Calculated properties

Formula; Symmetry; System; Method; Remark; Result; expt.
Ga2SeTe; R3m; -; DFT-LDA; -; energy of formation -0.42 eV/atom; -
Mg3O5Zn2; R-3m; -3% [0001] uniaxial strain; DFT (PBEsol); -; mean transverse strain 0.711 %; -
Mo3S6Se2W; Cm; -; HSE06@PBE; -; calculated band gap 1.33 eV; -
CaCu5-type Ni5Th; -; -; PET-OMat-S (machine-learned potential); -; bulk modulus 159 GPa; -
InTe; -; nanosheet, ε_biax = +2% in plane; DFT (PBE); -; "energy relative to the unstrained cell 4.684 meV/atom; mean in-plane stress, positive in tension 0.956 N/m"; -
Mo5N7W2; P-6m2; (0001) biaxial strain, ε = +3%; rev-vdW-DF2; -; density of states within about 0.4 eV of the Fermi level 0.615 states/eV per atom; -
InMnBr3; R3m; -; LAK; not the ground state; largest spin moment on one atom 4.534 μB; -
Al2BaO6Ti; P4/mmm; -; DFT (PBEsol); -; calculated band gap 0.42 eV; -
Ga4N3P; P-43m; -; GFN1-xTB (tight binding); -; "shear modulus (Hill average) 45.02 GPa; Young's modulus (Hill average) 114.8 GPa; elastic constant C11 127.7 GPa; elastic constant C12 63.59 GPa; elastic constant C44 56.50 GPa"; -
wolframite-type O4ScTa; -; -1.5% [100] uniaxial strain; PET-OMat-S (machine-learned potential); -; "energy relative to the unstrained cell 1.312 meV/atom; uniaxial stress, positive in tension -2.310 GPa"; -
cubic perovskite BaO3Zr; -; P = 5 GPa; DFT (PBE); without LO-TO splitting; top optical phonon 515 cm-1; BaO3Zr (cubic perovskite, Pm-3m) at ambient pressure: highest zone-centre phonon = 516 cm⁻¹ (single crystal, infrared reflectivity with Kramers-Kronig analysis)
cubic perovskite Br3CsPb; -; -; HSE06@PBE; -; calculated band gap 2.12 eV; -
Mn2IrPd; P4/mmm; -; DFT (PBE); -; energy of formation -0.20 eV/atom; -
Sr3Co2S5Cl2; I4/mmm; -; DFT-LDA; doubtful; density of states within about 0.4 eV of the Fermi level 0.574 states/eV per atom; -
Mg6N2PSb; P4/mmm; -; DFT (PBEsol); -; calculated band gap 1.16 eV; -
In2RuFeO6; R3; -; WC; -; net moment 0.36 μB/atom; -